Computed values

[DFT (LDA)] Zn2Cd2S2SeTe in Aem2 (remark: doubtful: it includes the strain energy of another functional's geometry): energy relative to the C2 order = 7.760 meV/atom
[DFT-PBEsol] Sn2Si4C5Ge in Pmm2, pressure: 5 GPa: volume = 12.9 Å³/atom
[OFR2] PdCu3Co4 in P-6m2: volume = 11.4 Å³/atom
[PBE0] YZnPS in R-3m: calculated band gap = 2.54 eV
[DFT-PBEsol] Fe2MnSiGe in Pmm2: net moment = 0.94 μB/atom
[DFT-r2SCAN] Al2Se3S2 in Cm, uniaxially strained by +2% along [010], zero transverse strain: calculated band gap = 2.09 eV
[EAM (force field)] Al6Co6Ti in Immm, (001) plane strained biaxially by +2%, remaining dimensions unchanged (remark: doubtful: it relaxed to a cell whose proportions differ from the given one's by over 8%): energy relative to the unstrained cell = 6.492 meV/atom, mean in-plane stress, positive in tension = 3.436 GPa
[DFT-r2SCAN] Al3OsHf2 in P63/mmc: density = 10.43 g/cm³, mean distance to the nearest neighbour = 2.737 Å, lattice constant a = 5.214 Å, lattice constant c = 8.496 Å, mean distance from the Os site to its 6 nearest neighbours = 2.604 Å
[DD-PBE0] NbTaZnBa3O9 in P3m1, at the lattice parameters of Sr3ZnTaNbO9: calculated smallest direct gap = 5.203 eV
[r2SCAN+rVV10] Al6Mn5 in Immm: energy of formation = -0.28 eV/atom
[SCAN+rVV10] CsCl-type RuTi, uniaxial [111] strain of -1.5%: density of states within about 0.2 eV of the Fermi level = 0.217 states/eV per atom, mean Fermi velocity = 7.085 10⁵ m/s, energy relative to the unstrained cell = 2.615 meV/atom, uniaxial stress, positive in tension = -3.953 GPa
[HSE06+D3] naphthalene (C10H8), pressure: 1 GPa: calculated band gap = 3.88 eV; vs measured: C10H8 (P21/c) at ambient pressure: band gap = 5.5 eV (upper end of the quoted range of measured gaps)
[PBE0] BeCuGaSe3 in Cc, -0.5% biaxial strain in the (001) plane: calculated smallest direct gap = 2.841 eV
[DFT-r2SCAN] NiPtCo5Fe7 in P4mm, pressure: 20 GPa: density of states within about 0.4 eV of the Fermi level = 0.648 states/eV per atom, spin polarisation near the Fermi level = -62.70 %, largest spin moment on one atom = 3.015 μB
[rMS-RPBEl] PdPtCoFe in Pmmm, at the lattice parameters of FeCoPtNi: net moment = 1.37 μB/atom
[PET-OMat-S (machine-learned potential)] InPd3NiSc in R3m: volume = 16.6 Å³/atom
[LDA+SOC] Nb in Im-3m: volume = 17.2 Å³/atom; vs measured: volume = 18.56 Å³/atom (diffraction)
[vdW-DF-C09] HfNb2MoC4 in C2/m, +1.5% uniaxial strain along [001]: volume = 11.2 Å³/atom
[DFT (LDA)] Mo2HfSe6 in C2/m (remark: doubtful: it includes the strain energy of another functional's geometry): energy of formation = -0.78 eV/atom
[rev-vdW-DF2] H2CdF4 in C2/m: volume = 10.9 Å³/atom
[DFT-HSE06] SnBa6O8 in Fm-3m, under biaxial strain of -1.5% in the (001) plane: calculated smallest direct gap = 2.866 eV, mean in-plane stress, positive in tension = -2.392 GPa
[r2SCAN+D3(BJ)] AgAuB2O4 in C2: energy of formation = -1.54 eV/atom
[DFT-r2SCAN] ordered Sn0.125Si0.875C in R3m, (0001) plane strained biaxially by +2%, remaining dimensions unchanged: mean electron mass = 0.55 m_e
[AM05] PtCo4Si5 in P4/m: density of states within about 0.2 eV of the Fermi level = 0.704 states/eV per atom, spin polarisation near the Fermi level = -10.75 %, largest spin moment on one atom = 0.246 μB
[TM] AlIrO4 in Pmmn (remark: doubtful: it includes the strain energy of another functional's geometry): energy relative to the I41md order = 3.389 meV/atom
[PBE0] RbIF in I4/mmm, at the lattice parameters of CsIF: calculated smallest direct gap = 3.453 eV
[DFT-PBEsol] ordered Hf0.2Ti0.8N in Immm, uniaxially strained by +1% along [010], zero transverse strain: density of states within about 0.2 eV of the Fermi level = 0.398 states/eV per atom, energy relative to the unstrained cell = 1.868 meV/atom, uniaxial stress, positive in tension = 5.984 GPa
[MACE-MPA-0 (machine-learned potential)] ZnSc3C in Cmcm: lowest optical phonon at the zone centre (negative if imaginary) = 87.04 cm⁻¹
[DFT-PBEsol] Ga4AgPd3Ca2 in P-4m2, under biaxial strain of -0.5% in the (001) plane (remark: doubtful): energy relative to the unstrained cell = 0.199 meV/atom
[MACE-MPA-0+D3(BJ) (machine-learned potential)] Mn2Mg2S3Te in R3m: shear modulus (Hill average) = 9.77 GPa, Young's modulus (Hill average) = 27.25 GPa, elastic constant C11 = 65.56 GPa, elastic constant C12 = 41.16 GPa, elastic constant C13 = 27.87 GPa, elastic constant C33 = 64.97 GPa
[DFT-r2SCAN] InLaS2 in R-3m: volume = 29.0 Å³/atom
[PBEsol+SOC] Pt3ReDy2Si4 in P-4m2: net moment = 0.93 μB/atom